Formula & Symmetry & Case & Method & Remark & Result & lab value \\
\hline
Fe4CoPtNi2 & P4/mmm & - & vdW-DF & - & net magnetization 1.68 μ_B/atom & - \\
tungsten sulfoselenide (WSeS) & P-3m1 & - & DFT (PBEsol) & - & calculated minimum direct energy gap 0.935 eV & WSeS (alloy, P63/mmc): optical gap = 1.77 eV (1 layer, micro-photoluminescence peak) \\
Al$_2$NiRu & P4/mmm & +4.5% shear deformation between [100] and [001] & DFT (PBEsol) & without LO-TO splitting & ω$_{max}$(Γ) 390 cm-1 & - \\
BiSbSe3 & Pnma & -3% uniaxial strain along [010] & PET-OMat-S+D3(BJ) (machine-learned potential) & - & ΔE vs. the undeformed cell 4.093 meV/atom; tension-positive uniaxial stress -1.658 GPa & - \\
MoTiSe$_2$Te$_2$ & - & free-standing 2D crystal, fixed WMoSe$_2$Te$_2$ cell & r2SCAN meta-GGA & - & work function φ 4.67 eV & - \\
Al$_2$Sc$_2$YN$_5$ & R3m & under biaxial strain of -3% in the (0001) plane, other dimensions fixed & DFT (PBEsol) & - & calculated band gap 0.00 eV & - \\
CdSiNSb & P3m1 & +0.75% uniaxial deformation along [1-100] & DFT (PBE) & - & frequency of the lowest Γ-point optical mode (negative values denote imaginary frequencies) 66.04 cm-1 & - \\
ordered In$_{0.5}$Al$_{0.5}$Sb & Cm & uniaxial ε_[001] = +2%, ε$_⊥$ = 0 & MACE-MPA-0 (machine-learned potential) & - & ΔE vs. the undeformed cell 2.824 meV/atom; tension-positive uniaxial stress 1.366 GPa & - \\
SnSi7 & R3 & - & DFT (PBE) & - & frequency of the lowest Γ-point optical mode (negative values denote imaginary frequencies) 94.23 cm-1 & - \\
AlYSc$_2$N$_4$ & Cm & - & HSE06 hybrid DFT & - & calculated minimum direct energy gap 2.424 eV & - \\
M-yttrium tantalate & - & - & PBE0@PBE & - & calculated minimum direct energy gap 6.796 eV & optical gap = 5.0 eV (single crystal, absorption edge from Tauc plots of polarized transmittance) \\
RuBiO$_3$ & R3m & - & DFT (PBE) & - & cell volume per atom 13.5 Å^3/atom & - \\
ordered In$_{0.5}$Sc$_{0.5}$N & P3m1 & - & MACE-MPA-0 (machine-learned potential) & - & modulus of rigidity (Hill average) 44.62 GPa; Young's modulus (Voigt–Reuss–Hill average) 118.0 GPa; second-order elastic constant C$_{11}$ 187.0 GPa; second-order elastic constant C$_{12}$ 96.31 GPa; second-order elastic constant C$_{13}$ 73.38 GPa; second-order elastic constant C$_{33}$ 146.8 GPa & - \\
MnNaAs & P4/nmm & -2.4% (110) biaxial strain & DFT (PBE) & doubtful: the gap is so narrow that the bands may be inverted & m$_h$* (harmonic average over directions) 0.399 m₀ & - \\
Cd$_3$PbSe$_4$ & R3m & - & SevenNet-0 (machine-learned potential) & - & second-order elastic constant C$_{44}$ 5.72 GPa; Hill-averaged Poisson ratio 0.394; v$_L$ (polycrystal) 3.002 km s⁻¹; aggregate shear-wave velocity V$_S$ 1.257 km s⁻¹; elastic-constant Debye temperature T$_D$ 133.2 K & - \\
CoHgBa$_2$O$_4$ & P4/mmm & - & PET-OMat-S (machine-learned potential) & - & compression modulus 56 GPa & - \\